Simulation summary

ordered W0.75Mo0.25S0.5Se1.5 (Pm, no. 6) by PBE+D3(BJ) => V/N 19.3 Å³ per atom
WMoS2Se2 (P3m1), -4.5% biaxial strain in the (0001) plane by PBE+D3(BJ) => V/N 17.2 Å³ per atom
ordered CdS0.5Se0.5 (P-6m2, no. 187), under biaxial strain of +1.2% in the (0001) plane by SevenNet-0 (machine-learned potential) => V/N 22.9 Å³ per atom
orthorhombic silicon diselenide (Ibam, no. 72) by PBEsol+D3(BJ) (remark: doubtful: it relaxed to a cell whose proportions differ from the given one's by over 8%) => V/N 24.6 Å³ per atom [measured: volume = 28.28 Å³/atom (diffraction)]
MoCSi (I4mm), +1.6% biaxial strain in the (001) plane by DFT-PBEsol => V/N 11.7 Å³ per atom
Gd3AuB4 (Immm, no. 71) by PBE+U => V/N 17.0 Å³ per atom
HfMoN2 (P-3m1, no. 164), under biaxial strain of +1% in the (11-20) plane by DFT-PBE => V/N 11.2 Å³ per atom
NbMn2Al (Fm-3m, no. 225), non-spin-polarized by DFT-PBE => V/N 13.3 Å³ per atom